DyNiC2 (Amm2): theory against experiment

Volume
- calculated, r2SCAN meta-GGA: 12.01 Å³/atom
- calculated, DFT (PBE): 12.2 Å³/atom
- experiment: 12.00 Å³/atom (diffraction)